Computed values

Within r2SCAN, the point defect C_N (next to 1 Al) in InAl₂N₂P (P3m1, #156) (on 1 of 8 sublattice sites) is found to have a unit-cell edge length a of 3.451 Å, a cell length c of 8.853 Å, a mean shortest interatomic distance from the doping site of 1.902 Å and a ΔV_atom/V_atom of -0.081 %. The (11-20) face of HfGa (P-6m2, #187) (slab thickness = 9.4 Å) was studied in PBE, where its density of electronic states g(E) within roughly 0.2 eV on either side of the Fermi level equals 0.863 states/eV per atom. Bi substituting for Zn in MgZn2Te3 (Imm2) (1 in 10) was studied in AM05 (remark: doubtful: it includes the strain energy of another functional's geometry), where its substitutional energy equals 2.02 eV. Within PBE, InGa2Al3P6 (Cm) is found to have a volume of 21.7 Å³/atom. Co₃RuSi₈ (Pm-3m, #221) was studied in PBEsol, where its bulk modulus B_0 equals 193 GPa. Within PBEsol, the (10-10) face of α-sodium disulfide (P-62m, #189) (slab thickness = 11.0 Å) is found to have a surface energy γ of 0.48 J/m². The (110) face of beta-gallium nitride (slab thickness = 11.1 Å) was studied in HSE06@PBE, where its EA equals 3.84 eV. In experiments on GaN (P63mc), the electron affinity is 4.1 eV. The point defect N_O in tetragonal germanium dioxide (on 1 of 16 sublattice sites) was studied in r2SCAN+rVV10 (remark: doubtful: it includes the strain energy of another functional's geometry), where its substitutional energy equals 4.31 eV. Within LDA, a (010) surface slab of titanium monosilicide (ca. 10 Å thick, outermost titanium exchanged for zirconium) is found to have a vacuum work function of 3.51 eV. chalcopyrite MgSiN2 (I-42d) was studied in PBE, where its E_f equals -1.16 eV atom⁻¹. SnSSe (C2/m, #12) was studied in LDA, where its computed bandgap energy equals 0.54 eV. Experiment gives SnSSe (alloy, P-3m1) a band gap of 1.59 eV (nanostructure, diffuse reflectance). The (11-20) face of wurtzite aluminum nitride (slab thickness = 9.3 Å) was studied in PBEsol, where its surface energy γ equals 2.41 J/m². The (100) surface of CoNiCu (C2/m) (6.1 Å film) was studied in PBEsol, where its density of electronic states g(E) within roughly 0.2 eV on either side of the Fermi level equals 1.486 states/eV per atom, its spin polarization near E_F equals -77.53 % and its largest local magnetic moment (spin contribution) equals 1.832 μ_B. A (010) surface slab of rhodium silicide (ca. 9 Å thick, outermost rhodium exchanged for iridium) was studied in LDA, where its computed bandgap energy equals 0.00 eV. The (001) face of titanium dioxide (Pnma, #62) (slab thickness = 9.0 Å) was studied in PBEsol, where its EA equals 4.00 eV. In the lab, TiO2 (rutile, P42/mnm) shows an electron affinity of 4 eV. A neutral Ge-on-Si antisite (site 1 of 3) in Ge5Si3 (P3m1) (32-atom cell) was studied in r2SCAN, where its computed largest spacing between adjacent energy levels near the Fermi level equals 0.461 eV and its computed HOMO-LUMO gap equals 0.461 eV.